Computed values

Formula	Space group	System	Method	Remark	Result	expt.
wurtzite SZn	-	under biaxial strain of +1.5% in the (10$\bar{1}$0) plane	GGA-PBEsol	-	directionally averaged hole effective mass (harmonic mean) 0.437 m0; strain energy E$_{s}$ 3.420 meV per atom; half-trace of the in-plane stress tensor (compression negative) 2.053 GPa	unstrained SZn (P63mc): hole mass 0.49 m_e (in the basal plane, top)
K$_{2}$O$_{3}$PbSn	C2	under biaxial strain of +2% in the (001) plane	PBE+D3(BJ)	doubtful: it includes the strain energy of another functional's geometry	strain energy E$_{s}$ 1.982 meV per atom	-
Co$_{9}$Cu$_{5}$	P3m1	under biaxial strain of -1.6% in the (0001) plane	PET-OMat-S (machine-learned potential)	-	strain energy E$_{s}$ 7.162 meV per atom; half-trace of the in-plane stress tensor (compression negative) -6.611 GPa	-
ordered PtGe$_{0.5}$Si$_{0.5}$	P2$_{1}$	-	PET-OMat-S (machine-learned potential)	-	frequency of the lowest Γ-point optical mode (negative values denote imaginary frequencies) 59.68 cm-1	-